First-principles data

According to PBE, KLiBi₂O₆ (R32) has a formation energy of -1.07 eV per atom.

According to RPBE, M'-YTaO₄ (P2/c) (remark: doubtful: it includes the strain energy of another functional's geometry) has a relative total energy (P-4m2 phase taken as zero) of -241.6 meV per atom.

At the PBE level, Fe3Al4Sn6 (P63/mmc) shows a volume per atom of 18.8 Å³ per atom.

At the PBEsol level, ZrGeSiN₄ (Pm) shows a me* of 0.64 m₀.

At the PBE+U level, Mn5CuF12 (Cmmm) shows a magnetic moment of 0.22 Bohr magnetons per atom.

According to PBE, Ta₂Mo₂GeSi₇ (Imm2) has a formation energy of -0.39 eV per atom.

According to MACE-MPA-0 (machine-learned potential), Pb₂ZrSnO₆ (Amm2) (remark: without LO-TO splitting) has an ω_max(Γ) of 705 cm^-1.

According to PBE, Y₂Al₃BN₆ (P3m1) has a me* of 0.25 m₀.

According to r2SCAN, YSc₄GaN₆ (Cmmm) (+1.6% (010) biaxial strain) has a calculated Eg (direct) of 0.811 eV.

At the PBE level, cubic perovskite LaAlO₃ (-1% (001) biaxial strain) shows an energy difference ΔE with respect to the unstrained lattice of 2.717 meV per atom and a mean in-plane normal stress in the tension-positive convention of -3.804 GPa.

According to GW (G0W0@PBEsol), CsKNiF₆ (F-43m) has a calculated band gap Eg of 5.28 eV.

At the LAK level, a two-dimensional (2D) nanosheet of Sb₂SeTe₂ (+1.5% in-plane biaxial strain) (remark: doubtful) shows an electron affinity of 4.09 eV.

According to r2SCAN, AlWCo₄ (F-43m) (remark: doubtful: it includes the strain energy of another functional's geometry) has a formation energy of 0.05 eV per atom.

According to PBE0@PBE, a two-dimensional (2D) nanosheet of GaSe (+0.8% in-plane biaxial strain) has a calculated band gap Eg of 3.45 eV.

According to PET-OMat-S (machine-learned potential), MnPt₃ (Pm-3m) (at the lattice parameters of MnNi₃) has an incompressibility of 866 GPa.

At the HSE06@PBE level, ordered Al₁.₅In₀.₅O₃ (R3) shows a calculated Eg (direct) of 5.255 eV.

According to PBE, rutile-type ZrO₂ (P4₂/mnm) (+1.2% (100) biaxial strain) has a c of 3.305 Å, a crystallographic density Dx of 5.167 g/cm³, a mean nearest-neighbour (NN) spacing of 2.121 Å, a minimum distance from O to its nearest neighbors of 2.121 Å, a largest O–ligand distance in the first coordination shell of 2.128 Å and a strain along the (100) plane normal of -1.507 %. Measurements on unstrained ZrO2 (phase not stated) find a density of 5.7 g/cm³ (298 K).

According to PBEsol, SrCd₂As₂ (P-3m1) (+1.2% (0001) biaxial strain) has an energy difference ΔE with respect to the unstrained lattice of 2.329 meV per atom and a mean in-plane normal stress in the tension-positive convention of 1.369 GPa.

According to PET-OMat-S (machine-learned potential), NiCuAl₂ (P2/m) has a formation energy of -0.27 eV per atom.

At the PBEsol level, CaPbHf₂O₆ (Pmm2) shows a crystallographic density Dx of 8.435 g/cm³, a mean nearest-neighbour (NN) spacing of 2.106 Å, an a-axis length of 4.053 Å, a length of lattice vector b of 8.130 Å, a c of 4.184 Å and a mean distance d_avg of the 6 nearest atoms from the Hf site of 2.065 Å.

At the r2SCAN level, Hf₂SnGeO₈ (Cm) shows a me* of 0.47 m₀.

According to LDA, YAlGaN3 (P3m1) has a volume per atom of 10.4 Å³ per atom.

At the PBE level, AgCo2Sn (F-43m) shows a magnetic moment of 0.72 Bohr magnetons per atom.

At the PBE level, TaAl₂ (Fm-3m) shows a calculated band gap Eg of 0.00 eV.

At the r2SCAN level, YAl₃B₂N₆ (Cm) shows a volume per atom of 10.7 Å³ per atom.

According to PBE+D3, HgTe (P3₂21) (+0.75% (0001) biaxial strain) has a volume per atom of 30.7 Å³ per atom. When unstrained HgTe (F-43m) is measured, the volume is 33.85 Å³/atom (diffraction).

According to PBE, Mg₄SSeTe₂ (I4/mmm) has a calculated band gap Eg of 0.95 eV.

At the PBE level, LiCo₆P₄ (P-6m2) shows a volume per atom of 11.2 Å³ per atom.

At the PBE level, Mg₂CdZnO₄ (P3m1) (P3m1 ordering, 30% unlike pairs) shows an energy measured from that of the P3m1 ordering with an unlike-pair fraction of 20% of 2.956 meV per atom.

According to r2SCAN, Ga3AlN3As (P3m1) has a volume per atom of 13.7 Å³ per atom.

At the PBEsol level, ordered Sr₀.₅Ca₀.₅O (P4/mmm) shows an incompressibility of 103 GPa.

At the rev-vdW-DF2 level, NbSeTe (P63mc) shows a formation energy of -0.64 eV per atom.